Computed values

VAlO4 [F-43m, no. 216] by evGW0@PBEsol -> calculated min. direct gap 7.628 eV
GaInS2 [Pmn21, no. 31], -0.8% uniaxial strain along [010] by TM -> calculated min. direct gap 2.175 eV
PbRhNb [F-43m, no. 216] by RS-DDH -> calculated min. direct gap 1.227 eV
As2SSe2 [R-3m] by LDA (VWN) -> calculated min. direct gap 0.271 eV
In6P5As [P-4m2] by B3PW91 -> calculated min. direct gap 1.447 eV
CaSrRbO6I [R3, no. 146], at 2.5 GPa by r2SCAN -> calculated min. direct gap 3.901 eV
Al2GaP3 [P3m1, no. 156], +3% uniaxial strain along [0001], other dimensions held by GW (G₀W₀@PBE) -> calculated min. direct gap 2.770 eV
rock-salt BaO, +1.6% uniaxial strain along [001] by HLE17 -> calculated min. direct gap 3.191 eV [experimental value: unstrained BaO (NaCl type, Fm-3m): smallest direct gap = 3.98 eV (single crystal, 2 K, direct gap at X point)]
antiperovskite Mg3NBi, at 20 GPa by r²SCAN50 -> calculated min. direct gap 3.917 eV
In5P4Sb [I-4m2, no. 119], -3% biaxial strain in the (001) plane by HSE06 -> calculated min. direct gap 0.705 eV
rhombohedral AlLaO3 [R-3c, no. 167], +0.8% uniaxial strain along [0001] by r2SCAN -> calculated min. direct gap 4.440 eV [experimental value: unstrained AlLaO3 (R-3c): band gap = 5.6 eV (single crystal, optical measurement)]
cubic Rb2SiF6 by GLLB-SC -> calculated min. direct gap 13.42 eV